formula, symmetry, system, observed, theory, remark, result
ordered Hf0.5Zr0.5S0.5Se1.5, P2/m, "chlorine substitutional on selenium (site 2 of 3), substituted fraction x = 1/12", -, HSE06+D3(BJ), doubtful, net spin moment of the cell 0.250 μB; largest spin moment on one atom 0.063 μB
BiCa2Sb, R3m, "neutral bismuth interstitial, pure-element reservoirs, 32-atom supercell", -, optB88-vdW, doubtful: it includes the strain energy of another functional's geometry, defect formation energy 0.82 eV
ordered GeS0.375Se0.125Te0.5, P1, "neutral fluorine at an interstitial site, pure-element reservoirs, 32-atom supercell", -, vdW-DF3-opt2, doubtful: it includes the strain energy of another functional's geometry, defect formation energy -2.36 eV
ordered Cd0.2Hg0.4Zn0.4Te(010) slab, R3m, d_slab = 8.9 Å, -, hybrid DFT (HSE06), -, ionization potential 5.60 eV
Cr2Hf, Fd-3m, "neutral chromium monovacancy, periodic cell with 24 atoms", -, mBEEF, -, density of states within about 0.4 eV of the Fermi level 0.970 states/eV per atom
Pd3IrGe2Si2, Pm, "arsenic substitutional on germanium (site 2 of 2), 12.5% As-doped", -, HSEsol, -, density of states within about 0.4 eV of the Fermi level 0.193 states/eV per atom
Mg4Co, C2/c, "(001) surface, 7.8 Å film", -, DFT-LDA, -, net moment 0.12 μB per atom
alpha-Pt3Nb(100) slab, -, d_slab = 9.1 Å, -, r2SCAN+SOC, -, density of states within about 0.2 eV of the Fermi level 0.593 states/eV per atom
SnPb4S5(11-20) slab, R-3m, d_slab = 4.2 Å, "bulk Pb0.8Sn0.2S (alloy, Pnma): band gap 1.22 eV (295 K, diffuse reflectance)", hybrid DFT (HSE06), -, computed band gap 2.15 eV
AgBS2, P21, -, -, DFT (PBEsol), -, shortest distance between two atoms 1.790 Å
ordered Rb0.2K0.8F, C2/m, -, -, hybrid DFT (HSE06), -, volume 20.1 Å³ per atom
stannite Cu2CdSnS4, I-42m, "Mn substituting for Sn, 1 in 4", -, DFT (PBEsol), -, computed gap between filled and empty levels 0.000 eV
In5Ga3Te4Se4, Pm, "S substituting for Te (site 4 of 4), 1 in 8", -, HSE06+D3(BJ), -, computed gap between filled and empty levels 1.010 eV
Ni2PdTi3(101) slab, P4/mmm, d_slab = 10.8 Å, -, rMS-RPBEl, -, computed band gap 0.00 eV
FeUC2, P4/nmm, "lutetium substitutional on uranium, substituted fraction x = 1/8", -, HSEsol, -, density of states within about 0.4 eV of the Fermi level 0.418 states/eV per atom
ZrCuSn, P-6m2, "(11-20) surface, 6.6 Å film", -, DFT (PBEsol), -, density of states within about 0.2 eV of the Fermi level 0.751 states/eV per atom